At the LDA level, ZrCl4 [P2/c] ([010] axis strained uniaxially by -3%) (remark: doubtful) shows an orientationally averaged effective hole mass (harmonic average) of 1.655 m_e.

At the rev-vdW-DF2 level, WMo3Se2Te6 [Cm] (-1.5% uniaxial strain along [010]) shows an a-axis length of 28.50 angstrom, a length of lattice vector b of 3.425 angstrom, a cell parameter along the c axis of 6.034 angstrom, a mass per unit volume of 8.028 g/cm^3, a ⟨dNN⟩ of 2.636 angstrom and a shortest W–neighbor distance in the first coordination shell of 2.546 angstrom.

According to optB88-vdW+U, KCuHgI4 [P222] has an effective mass of electrons of 0.36 m_e.

According to WC, Pb6C5Ge [P3m1] has a density of states within about 0.4 eV of the Fermi energy of 0.223 states/eV per atom.

According to HSE06@PBE, SrPSe3 [P2_1/c] has a calculated electronic band gap of 3.1 eV.

At the PBE level, antiperovskite Ca3SnO shows an E_form of -1.6 eV per atom.

According to PBEsol, RhCo2 [P-3m1] (+1% biaxial strain in the (0001) plane) has an atomic volume of 12 Å3/atom.

At the r²SCAN level, LiBiHfZrO6 [F-43m] (at 9 GPa) shows an atomic volume of 13 Å3/atom.

At the PBEsol level, CsLiTa2O6 [P4/mmm] (remark: without LO-TO splitting) shows a maximum zone-center phonon frequency (no LO-TO splitting) of 846 1/cm.

At the r²SCAN level, NiMn [P4/mmm] (-0.75% uniaxial strain along [001]) shows a largest atomic spin magnetic moment of 3.324 Bohr magnetons.

At the SCAN level, Ti2PtNiSi4 [Pm] shows a density of states within about 0.2 eV of the Fermi energy of 0.262 states/eV per atom.

At the r²SCAN level, Zr8Mo4CN3 [P-3m1] shows an E_form of -0.6 eV per atom.

At the GW (G₀W₀@PBE) level, cubic BaTiO3 [Pm-3m] (at 4 GPa) shows a calculated direct band gap of 3.140 eV. As measured, BaTiO3 (Pm-3m) at ambient pressure has a band gap of 3.41 eV (thermal gap from high-temperature equilibrium conductivity (above 600 C), conductivity minimum vs PO2).

At the PBEsol level, FePtNi6 [P4/mmm] (-0.5% biaxial strain in the (110) plane) shows an a-axis length of 3.547 angstrom, a cell parameter along the c axis of 7.037 angstrom, a mass per unit volume of 11.31 g/cm^3, a ⟨dNN⟩ of 2.458 angstrom, a shortest Ni–neighbor distance in the first coordination shell of 2.444 angstrom and a longest Ni bond length in the first coordination shell of 2.553 angstrom.

According to HSE06, ordered Mg0.25Zn0.75S [P3m1] (biaxially strained by -1.5% in the (0001) plane) has a calculated electronic band gap of 3.6 eV. In experiments on Mg0.25Zn0.75S (alloy, P63mc), the band gap is 3.95 eV (film, 300 K, optical transmission).

At the r2SCAN+SOC level, SrNiOTe [Cmcm] (at 4 GPa) (remark: doubtful: the average over energy may be far from the value at the Fermi level itself, and can even change the other way) shows a density of states within about 0.2 eV of the Fermi energy of 0.272 states/eV per atom.